Formula  Symmetry  Case  Method  Remark  Result  observed
(11-20)-oriented KCaCO3F surface  #187  12.9 Å film  DFT (PBE)  -  mean distance to the closest neighbouring atom 1.786 Å; slab thickness between the outermost nuclei 12.41 Å; minimum distance between any two atoms 1.274 Å  -
FeCo5  #187  nickel atom occupying a cobalt lattice site (NiCo) (site 3 of 3), 20% Ni  DFT (LDA)  -  electronic density of states near the Fermi level (within about 0.4 eV) 1.053 states/eV per atom; spin polarization near the Fermi level -52.22 %; total magnetization of the cell 9.523 μB; maximum site-projected spin moment 2.387 μB  -
willemite-II Si3N4  I-43d  C substituting for N, 12.5% C  hybrid DFT (HSE06)  -  calculated ε(lowest unoccupied) − ε(highest occupied) 0.000 eV  -
CoP2  P21/c  -  PET-OMat-S (machine-learned potential)  -  volume per atom 13.1 A^3/atom  -
AgCrSeTe  R3m  -  PET-OMat-S (machine-learned potential)  -  B0 55 GPa  -
LiFeAs (lithium iron arsenide)  #129  -  vdW-DF-C09  -  electronic density of states near the Fermi level (within about 0.2 eV) 0.597 states/eV per atom; spin polarization near the Fermi level -41.61 %; maximum site-projected spin moment 0.331 μB  -
In2AsSb  P3m1  (11-20) surface, 4.4 Å film  DFT (PBEsol)  -  calculated band gap Eg 1.50 eV  InAs0.50Sb0.50 (alloy, zinc blende, F-43m): band gap 0.11 eV (film, 5 K, magneto-infrared transmission)
Sr3Sc2S6  I4/mmm  -  PET-MAD-S 1.6 (machine-learned potential)  -  formation enthalpy -2.28 eV atom⁻¹  -
ScInN2  #166  -  DFT (PBE)  -  volume per atom 12.3 A^3/atom  -
Pb4Hf3ZrS12  Pm  -  WC  doubtful: it includes the strain energy of another functional's geometry  E_mix (ref. PbZrS3 and PbHfS3, both Pnma) 0.153 meV atom⁻¹  -
GeSb2Se2Te2  #160  neutral antimony self-interstitial (Sb_i), 28-atom cell, from the pure elements  r2SCAN+rVV10  -  formation energy E_f 2.18 eV  -
Ga2SeS  #156  2D form, 2 layers  HSE06@PBE  -  calculated band gap Eg 2.46 eV  -
HfTaC2  #166  -  SevenNet-l3i5 (machine-learned potential)  -  formation enthalpy -0.87 eV atom⁻¹  -
Ga4P2AsSb  Cm  (010) surface, 10.0 Å film  DFT (PBEsol)  -  mean distance to the closest neighbouring atom 2.389 Å; slab thickness between the outermost nuclei 8.968 Å; minimum distance between any two atoms 2.312 Å  -
NbMoAlC  #187  -  DFT (PBE)  -  electronic density of states near the Fermi level (within about 0.4 eV) 0.476 states/eV per atom  -
LiSiNO  Pca21  -  DFT (PBEsol)  -  calculated largest Eg near the Fermi energy 5.360 eV; calculated ε(lowest unoccupied) − ε(highest occupied) 5.360 eV  -
(11-20)-oriented IrCo surface  #166  7.8 Å film  DFT (LDA)  -  mean distance to the closest neighbouring atom 2.465 Å; slab thickness between the outermost nuclei 6.394 Å; minimum distance between any two atoms 2.420 Å  -
LiIn2  #164  -  rSCAN  -  electronic density of states near the Fermi level (within about 0.4 eV) 0.320 states/eV per atom  -
MgZnTe2  #115  gallium atom occupying a zinc lattice site (GaZn), 1 in 8  DFT (r2SCAN)  -  calculated largest Eg near the Fermi energy 1.389 eV; calculated ε(lowest unoccupied) − ε(highest occupied) 0.000 eV  -
SiGe3O8  #71  -  DFT (LDA)  -  E_mix (ref. SiO2 and GeO2, both P42/mnm) 15.83 meV atom⁻¹  -
CoSbS (cobalt sulfoantimonide)  #198  (001) face, 8.8 Å film  LAK  -  calculated band gap Eg 0.49 eV  bulk CoSbS (Pbca): band gap 0.69 eV (thermal gap from high-temperature resistivity, Arrhenius fit of resistivity)
NbWMoC3  #156  -  DFT (PBE)  -  electronic density of states near the Fermi level (within about 0.4 eV) 0.386 states/eV per atom  -
Sc2AlN3  #36  -  DFT (PBEsol)  -  directionally averaged hole effective mass (harmonic mean) 0.409 m_e; Voigt–Reuss–Hill shear modulus 70.98 GPa; modulus of elasticity (Hill average) 186.9 GPa  -
AlGa3SeS3  #156  -  PBE+D3(BJ)  -  electron band mass 0.51 m_e  -
(100)-oriented InGaAs2 surface  #5  8.4 Å film  DFT (PBEsol)  doubtful: it includes the strain energy of another functional's geometry  surface energy per unit area 0.60 J/m^2  -
(110)-oriented γ-cuprous chloride surface  -  3.8 Å film  PBE+U  doubtful: it includes the strain energy of another functional's geometry  surface energy per unit area 0.05 J/m^2  -
CsReN2F2  #15  -  DFT (PBEsol)  -  formation enthalpy -1.11 eV atom⁻¹  -
Nb2GeS  #44  -  PET-OMat-S (machine-learned potential)  -  volume per atom 16.9 A^3/atom  -
(11-20)-oriented Ga2CS surface  #160  10.5 Å film  DFT (r2SCAN)  -  electron affinity χ 3.91 eV  -
(10-10)-oriented 2H-aluminium phosphide surface  -  10.0 Å film  DFT (LDA)  -  electron affinity χ 3.96 eV  -
(010)-oriented Ni2GeSi surface  #26  16.9 Å film  DFT (PBEsol)  -  workfunction 4.44 eV  -
(11-20)-oriented Ga2AsBi surface  #160  4.2 Å film  DFT (PBEsol)  -  electron affinity χ 3.75 eV  -